First-principles data

At the DFT-HSE06 level, tetragonal Mn5Ga2Ge (I-4m2) (remark: not the ground state) shows a mean atomic volume of 16.5 Å³ per atom.
At the DFT-HSE06 level, rhombohedral ordered In0.75Ga0.25N (R-3m) (at 2.5 GPa) shows a mean atomic volume of 11.6 Å³ per atom.
At the AM05 level, rhombohedral NaYSSe (R3m) shows a mean atomic volume of 23.8 Å³ per atom.
At the SOGGA level, tetragonal Ca5Au4Mg (P4/mmm) shows a mean atomic volume of 24.0 Å³ per atom.
At the SevenNet-0 (machine-learned potential) level, orthorhombic TiSnO4 (P2_12_12_1) shows a mean atomic volume of 12.2 Å³ per atom.
At the DFT-r2SCAN level, rhombohedral SbGaF6 (R-3) shows a mean atomic volume of 14.1 Å³ per atom.
At the PET-OMAD-S (machine-learned potential) level, tetragonal ZrGeO4 (P4/nbm) (+1% biaxial strain in the (001) plane) shows a mean atomic volume of 10.4 Å³ per atom. Measurements on unstrained ZrGeO4 (I41/a) find a volume of 10.41 Å³/atom (diffraction).
According to rVV10, β-InSe (P63/mmc) has a mean atomic volume of 30.9 Å³ per atom.
At the EAM (force field) level, Fe2Ni7 (P-62m) shows a mean atomic volume of 11.2 Å³ per atom.
At the PET-OMat-S+D3(BJ) (machine-learned potential) level, trigonal BTe (P-3m1) shows a mean atomic volume of 20.2 Å³ per atom.
According to DFT-PBEsol, Mg2AlSi2 (Immm) has a mean atomic volume of 17.9 Å³ per atom.
At the SevenNet-l3i5 (machine-learned potential) level, CsUTiTe5 (Pmma) (+2.4% biaxial strain in the (001) plane) shows a mean atomic volume of 36.2 Å³ per atom.
According to DFT-PBEsol, RhPt2Cu4Ni (I4/mmm) (-0.5% biaxial strain in the (001) plane) has a mean atomic volume of 12.5 Å³ per atom.
At the DFT-PBEsol level, cubic Cr6GaGe (Pm-3) shows a mean atomic volume of 11.7 Å³ per atom.
At the DFT-PBEsol level, La4Rh4InGa (C2/m) shows a mean atomic volume of 22.1 Å³ per atom.
At the DFT-HSE06 level, Sb2S3 (R-3c) (remark: doubtful: it relaxed to a cell whose proportions differ from the given one's by over 8%) shows a mean atomic volume of 29.2 Å³ per atom. Measurements on Sb2S3 (Pnma) find a volume of 24.30 Å³/atom (diffraction).